Calculated properties

| crystal | space group | method | elastic constant C44 [GPa] | Poisson's ratio ν_H in the Hill approximation | aggregate compressional wave velocity V_P [km/s] | transverse elastic wave velocity in the polycrystal [km/s] | Debye temperature Θ_D from the average sound velocity [K] | lab value |
|---|---|---|---|---|---|---|---|---|
| Mg2CdZnO4 | P4mm | SevenNet-l3i5 (machine-learned potential) | 58.35 | 0.338 | 5.925 | 2.928 | 439.3 | - |
| molybdenum (Mo) | - | r²SCAN | 107.0 | 0.299 | 6.621 | 3.545 | 471.0 | C44 110 GPa (bcc), Poisson's ratio 0.32 (isotropic), longitudinal speed of sound 6.25 km/s (298 K), transverse speed of sound 3.4 km/s (293 K), Debye temperature 450 K (compiled low-temperature limit) |
| Ta3W2C5 | R-3m | PET-OMat-S (machine-learned potential) | 185.7 | 0.286 | 6.118 | 3.348 | 500.8 | - |
| AuBr | Fm-3m | LDA | 3.69 | 0.476 | 2.813 | 0.598 | 73.09 | - |